Task: estimate the DFT-LDA result for Sn2NbMo2S10 in P-3m1 (remark: doubtful: it includes the strain energy of another functional's geometry).
Answer: enthalpy of formation -0.73 eV per atom

Q: What does DFT (PBE) give for ordered AlP0.6As0.4 in I-4m2?
A: The enthalpy of formation is -0.57 eV per atom.

Q: What does DFT (PBEsol) give for Ga4PAs2Sb in Pmm2?
A: The enthalpy of formation is -0.26 eV per atom.

Task: estimate the DFT-LDA result for TaO2Br in P4/mmm (remark: doubtful: it includes the strain energy of another functional's geometry).
Answer: enthalpy of formation -2.43 eV per atom

Q: What does DFT (PBE) give for Ti3Co3GeSi2 in P-62m?
A: The enthalpy of formation is -0.71 eV per atom.

Task: estimate the PBE+D3(BJ) result for W3NbS7Se in P3m1.
Answer: enthalpy of formation -0.94 eV per atom

Q: What does PET-MAD-S 1.6 (machine-learned potential) give for CsKAgInCl6 in P42/mmc?
A: The enthalpy of formation is -1.65 eV per atom.

Task: estimate the PET-OMat-S (machine-learned potential) result for Cd2BiCl in R3m.
Answer: enthalpy of formation -0.32 eV per atom

Q: What does WC give for copper indium oxide (CuInO2) in R3m (remark: doubtful: it includes the strain energy of another functional's geometry)?
A: The enthalpy of formation is -0.90 eV per atom.

Task: estimate the DFT-LDA result for Mo6NiSe8 in R-3 (remark: doubtful: it includes the strain energy of another functional's geometry).
Answer: enthalpy of formation -0.40 eV per atom

Q: What does PBE+U give for Pb2FeGe2O7 in P-42_1m?
A: The enthalpy of formation is -1.85 eV per atom.

Q: What does MACE-MPA-0 (machine-learned potential) give for epsilon-titanium(II) hydride (remark: doubtful: it relaxed to a cell whose proportions differ from the given one's by over 8%)?
A: The enthalpy of formation is -0.57 eV per atom.
Experiment gives it a formation enthalpy of -144.3 kJ/mol (298.15 K).

Q: What does AM05 give for hafnium(IV) silicate (HfSiO4) in P2 (remark: doubtful: it includes the strain energy of another functional's geometry)?
A: The enthalpy of formation is -2.96 eV per atom.
When HfSiO4 (I41/amd) is measured, the formation enthalpy is -2050 kJ/mol (powder, 298 K, drop solution calorimetry).

Q: What does DFT (PBE) give for Sn2ZnTe3 in P-3m1?
A: The enthalpy of formation is -0.22 eV per atom.

Task: estimate the r2SCAN meta-GGA result for InGaAl3As5 in R3m (remark: doubtful: it includes the strain energy of another functional's geometry).
Answer: enthalpy of formation -0.52 eV per atom

Q: What does rSCAN give for VNb2CN2 in C2 (remark: doubtful: it includes the strain energy of another functional's geometry)?
A: The enthalpy of formation is -0.99 eV per atom.

Q: What does PBE+U give for RbSrVO3 in Cmce?
A: The enthalpy of formation is -2.45 eV per atom.

Task: estimate the DFT (PBEsol) result for SeTiO4 in Cmmm.
Answer: enthalpy of formation -1.81 eV per atom

Q: What does MACE-MPA-0 (machine-learned potential) give for diindium monoxide (In2O) in Pn-3m?
A: The enthalpy of formation is -0.54 eV per atom.

Task: estimate the PET-OMat-S (machine-learned potential) result for ordered In0.5Ga0.5 in R-3m.
Answer: enthalpy of formation 0.04 eV per atom

Q: What does PET-OMat-S (machine-learned potential) give for RuCoNi2 in F-43m?
A: The enthalpy of formation is 0.22 eV per atom.

Task: estimate the PET-MAD-S 1.6 (machine-learned potential) result for Li4C2N3F3 in P-62m (remark: doubtful: it includes the strain energy of another functional's geometry).
Answer: enthalpy of formation -0.43 eV per atom

Task: estimate the DFT-LDA result for ordered GeSe0.5Te0.5 in Cm (Cm order with 56% unlike pairs) (remark: doubtful: it includes the strain energy of another functional's geometry).
Answer: enthalpy of formation -0.12 eV per atom

Q: What does DFT (PBEsol) give for ordered SnS0.5Te0.5 in P4/mmm?
A: The enthalpy of formation is -0.28 eV per atom.